DFT results

AlSc5N6 (R32, No. 155) was studied in PBEsol, where its V/N equals 12.7 Å³ per atom.

Within LAK, SrAu4P2 (R-3m, No. 166) is found to have a V/N of 21.5 Å³ per atom.

Within MACE-MPA-0 (machine-learned potential), AlGaO3 (R3c, No. 161) (biaxially strained by +0.8% in the (0001) plane) is found to have a V/N of 9.4 Å³ per atom.

Within PBE, pentlandite nonacobalt octasulfide (biaxially strained by +0.75% in the (001) plane) is found to have a V/N of 13.9 Å³ per atom. In experiments on unstrained Co9S8 (Fm-3m), the volume is 14.39 Å³/atom (diffraction).

MnV (Pm-3m, No. 221) was studied in WC, where its V/N equals 11.5 Å³ per atom. Experimentally, it has a volume of 12.19 Å³/atom (diffraction).

Within LDA, PbHfCSn (P3m1, No. 156) is found to have a V/N of 21.7 Å³ per atom.

Within PBE, TiVCo2 (Pmm2) is found to have a V/N of 12.4 Å³ per atom.

Mo3Al8 (C2/m) (-2% uniaxial strain along [010]) was studied in PBEsol, where its V/N equals 14.7 Å³ per atom.

WSTe (Pm, No. 6) was studied in rev-vdW-DF2, where its V/N equals 21.9 Å³ per atom.

Mn9HfO20 (C2/m, No. 12) was studied in PBE+U, where its V/N equals 10.1 Å³ per atom.

TlInAsBr (Fmmm) (-2% biaxial strain in the (100) plane) was studied in PBE, where its V/N equals 30.6 Å³ per atom.

Within PET-OMat-S (machine-learned potential), Ni3Co4Mn (P-4m2, No. 115) (biaxially strained by -3% in the (100) plane) is found to have a V/N of 10.7 Å³ per atom.

NaTl-type LiCd (Fd-3m) was studied in r2SCAN, where its V/N equals 18.5 Å³ per atom.

IrMoO5 (Amm2) (-1.6% biaxial strain in the (001) plane) was studied in PET-OMat-S (machine-learned potential), where its V/N equals 13.0 Å³ per atom.

FePt2Ni (Pmmm) (-1.2% uniaxial strain along [001]) was studied in MACE-MPA-0 (machine-learned potential), where its V/N equals 13.7 Å³ per atom.

ordered Si0.5Ge2.5Sb4 (Pm, No. 6) was studied in r2SCAN, where its V/N equals 33.6 Å³ per atom.

Within PBEsol, TaSiC2 (P3m1, No. 156) is found to have a V/N of 12.1 Å³ per atom.

ordered NaTa0.5Nb0.5O3 (P4/mmm, No. 123) (-4.5% strain applied along the [100] axis) was studied in PET-OMat-S (machine-learned potential), where its V/N equals 12.3 Å³ per atom.

K3SbCl6 (Fm-3m, No. 225) was studied in PBEsol, where its V/N equals 33.8 Å³ per atom.

MgNaAs (P4/nmm, No. 129) (+1.5% strain applied along the [001] axis) was studied in revPBE, where its V/N equals 24.6 Å³ per atom. When unstrained MgNaAs (P4/nmm) is measured, the volume is 23.18 Å³/atom (diffraction).

diamond cubic silicon (Fd-3m, No. 227) was studied in Stillinger-Weber (force field), where its V/N equals 20.0 Å³ per atom. As measured, Si (Fd-3m) has a volume of 20.02 Å³/atom (300 K, diffraction).

VSi (Fm-3m) was studied in RPBE, where its V/N equals 14.9 Å³ per atom.

ordered Sn0.5Ge0.5 (F-43m, No. 216) (biaxially strained by +3% in the (001) plane) was studied in LDA, where its V/N equals 28.2 Å³ per atom.

Within revPBE, ZnPbSeTe (R3m, No. 160) (remark: doubtful: it relaxed to a cell whose proportions differ from the given one's by over 8%) is found to have a V/N of 33.6 Å³ per atom.